First-principles data

| Crystal | Symmetry | Case | measured | Theory | ΔE_f [eV/atom] |
|---|---|---|---|---|---|
| barium iron titanium oxide (Ba4Fe3TiO12) | P3m1, No. 156 | - | - | DFT (r2SCAN) | -2.47 |
| mercury molybdenum oxide (Hg3MoO6) | P-1, No. 2 | - | - | r2SCAN+rVV10 | -1.11 |
| rubidium antimonide (RbSb) | Cmmm, No. 65 | spin-restricted | RbSb (P212121): formation enthalpy = -100 kJ/mol, or -0.5182 eV/atom (298.15 K, National Bureau of Standards selected value) | r2SCAN+rVV10 | -0.43 |
| molybdenum chloride (Mo2Cl7) | Cmm2, No. 35 | - | - | r2SCAN+U+rVV10 | -1.09 |
| barium molybdenum technetium oxide (Ba3MoTc2O9) | C2/m, No. 12 | - | - | r2SCAN+U | -2.54 |
| cesium lutetium telluride (CsLuTe2) | R-3m, No. 166 | - | - | r2SCAN+rVV10 | -1.58 |
| magnesium manganese sulfide (Mg3MnS4) | P-43m, No. 215 | - | - | r2SCAN+rVV10 | -1.49 |
| cesium potassium bromide (CsK4Br5) | I4/mmm, No. 139 | - | - | r2SCAN+rVV10 | -1.96 |
| lutetium oxyhydroxide (LuO(OH)) | Pnma, No. 62 | - | - | DFT (PBEsol) | -2.69 |
| BaAgBi intermetallic | P6_3/mmc, No. 194 | - | - | DFT (PBE) | -0.68 |
| CrKP2Se7 | C2, No. 5 | - | - | DFT (r2SCAN) | -0.53 |
| AlBaBO4 | I-4, No. 82 | - | - | DFT (r2SCAN) | -2.97 |
| rubidium copper carbide (Rb3CuC4) | R-3m, No. 166 | - | - | hybrid DFT (HSE06) | 0.30 |
| ScAsO4 | P2/c | - | - | DFT (r2SCAN) | -2.38 |
| iron gallium aluminum oxide (Fe4Ga3AlO12) | Pm, No. 6 | - | - | r2SCAN+U | -2.06 |
| LiCoSbO4 | Imma | - | - | DFT (r2SCAN) | -1.59 |